DFT results

According to r2SCANh, trigonal Ca8Ti8Te7SO48 (P312, trigonal) has an enthalpy of formation of -2.43 eV atom⁻¹.
According to r2SCAN, monoclinic KLaPdO3 (C2/m, monoclinic) has an enthalpy of formation of -2.18 eV atom⁻¹.
According to r2SCAN, cubic ZrNi4Sn (F-43m, cubic) has an enthalpy of formation of -0.36 eV atom⁻¹.
According to r2SCAN0, Ag8Bi7MoF32 (C2/m) has an enthalpy of formation of -2.17 eV atom⁻¹.
At the r2SCAN+rVV10 level, cubic K2Pb2O3 (I213, cubic) shows an enthalpy of formation of -1.45 eV atom⁻¹.
According to r2SCAN, hexagonal Lu3In (P63/mmc, hexagonal) has an enthalpy of formation of -0.30 eV atom⁻¹.
At the r2SCAN level, tetragonal BaCdTl3 (I4mm, tetragonal) shows an enthalpy of formation of -0.33 eV atom⁻¹.
At the r2SCAN level, monoclinic AgMg2InS4 (Cm, monoclinic) shows an enthalpy of formation of -1.09 eV atom⁻¹.
At the HSE06+D3 level, matlockite-type PbBrF shows an enthalpy of formation of -1.74 eV atom⁻¹.
At the HSE06 level, PbLa7Y24O48 (R-3) shows an enthalpy of formation of -3.56 eV atom⁻¹.
According to r2SCAN, monoclinic Nb15PtC8 (Cm, monoclinic) has an enthalpy of formation of -0.52 eV atom⁻¹.
According to PBEsol, tetragonal LiCoSn4 (I4/mcm, tetragonal) has an enthalpy of formation of -0.20 eV atom⁻¹.
At the r2SCAN+rVV10 level, wolframite-type NiWO4 shows an enthalpy of formation of -2.04 eV atom⁻¹. Experiment gives it a formation enthalpy of -1130 kJ/mol (298 K, Kubaschewski's thermochemical tables).
At the r2SCAN+U level, C-type Y2O3 shows an enthalpy of formation of -3.96 eV atom⁻¹. Measurements on it find a formation enthalpy of -1905 kJ/mol (C-type).
At the r2SCAN+rVV10 level, monoclinic RbNaTe5 (Cm, monoclinic) shows an enthalpy of formation of -0.53 eV atom⁻¹.
According to r2SCAN+rVV10, CuC3N3H4Cl (P-1) has an enthalpy of formation of -0.12 eV atom⁻¹.
According to r2SCAN, Fe3Ir4 (I4/mmm) has an enthalpy of formation of -0.04 eV atom⁻¹.
According to r2SCAN+rVV10, orthorhombic Ca2Rh2As (Fdd2, orthorhombic) has an enthalpy of formation of -0.81 eV atom⁻¹.
According to r2SCAN+rVV10, hexagonal BaCu2Zn3 (P6/mmm, hexagonal) has an enthalpy of formation of -0.10 eV atom⁻¹.
According to r2SCAN, Na2Si2H (C2/c) has an enthalpy of formation of -0.08 eV atom⁻¹.
At the r2SCAN level, rhombohedral CsAg (R-3m, rhombohedral) shows an enthalpy of formation of 0.03 eV atom⁻¹.
According to r2SCAN+U, triclinic Ca3HgCo16O32 (P1, triclinic) has an enthalpy of formation of -1.30 eV atom⁻¹.
At the r2SCAN+D4 level, rhombohedral Tm3N2 (R-3m, rhombohedral) shows an enthalpy of formation of -1.70 eV atom⁻¹.
According to r2SCAN, Y6MoO12 (R-3) has an enthalpy of formation of -3.56 eV atom⁻¹.